Benchmark for C5H7N3O2S (P21/c)

Volume. Calculations give 9.78 Å³/atom with r²SCAN+rVV10. Experiment gives 10.78 Å³/atom (293 K, diffraction) and 10.54 Å³/atom (291 K, diffraction).